Calculations on CuSbS2 [Pnma] (+0.5% uniaxial strain along [001]) with DFT (PBEsol) yield a calculated band gap of 0.65 eV. In the lab, CuSbS2 (Pnma) shows an optical gap of 1.4 eV (taken as an indirect edge, at an unstated temperature, by diffuse reflectance, on a powder).
With PBE0, we obtain for In<sub>2</sub>AlP<sub>2</sub>Sb [Imm2, No. 44] a calculated band gap of 1.78 eV.